crystal & symmetry & case & experiment & functional & remark & result \\
\hline
ordered Zr$_{0.5}$Ti$_{0.5}$Si$_2$ & #6 & - & - & PBEsol & - & volume 15.1 Å³/atom \\
PtNi$_2$Cu$_2$Al$_5$ & #156 & - & - & LDA & - & volume 13.7 Å³/atom \\
Cs3Mg3Br5Cl4 & P-1 & - & - & PBEsol+D3(BJ) & - & calculated band gap 4.24 eV \\
KO4Br & I41/a & (001) surface, 13.0 Å film & - & HSE06@PBE & - & ionization energy 9.00 eV \\
CsI$_3$ & #62 & - & formation enthalpy = -361 kJ/mol (orthorhombic) & LDA & doubtful: it includes the strain energy of another functional's geometry & formation energy -1.20 eV/atom \\
Ge$_5$Si & #186 & neutral Li interstitial, 48-atom host supercell, Ge-rich regime & - & PBEsol & doubtful: it includes the strain energy of another functional's geometry & formation energy -0.23 eV \\
CSi3 & R3m & (11-20) surface, 8.3 Å film & - & PBEsol & - & surface energy 1.03 J/m2 \\
ordered W$_{0.5}$Mo$_{0.5}$Se$_2$ & #187 & neutral missing Mo atom, 24-atom supercell & W0.5Mo0.5Se2 (monolayer, P63/mmc): optical gap = 1.65 eV (monolayer, 12 K, photoluminescence) & optB86b-vdW & - & calculated widest gap near the Fermi level 0.234 eV; calculated gap between filled and empty levels 0.000 eV \\
antifluorite Li2Se & Fm-3m & (110) surface, 17.0 Å film & - & MS2 & doubtful: it includes the strain energy of another functional's geometry & surface energy 0.49 J/m2 \\
CuAlGe$_2$P$_4$ & #82 & Si substitutional on Al, 1 out of 4 & - & PBE & - & lattice constant a 5.473 Å; lattice constant c 10.70 Å; mean distance from the doped site to its 4 nearest neighbours 2.292 Å; change in volume per atom -0.270 % \\
KYOS & #25 & - & - & vdW-DF-cx & - & calculated widest gap near the Fermi level 1.692 eV; calculated gap between filled and empty levels 1.692 eV \\
BaSrMnSnO$_6$ & #156 & - & - & AM05+U & doubtful: the cell and its end members may not have kept one structure & energy of mixing from Ba2MnSnO6 and Sr2MnSnO6 in the P-3m1 structure 5.572 meV/atom \\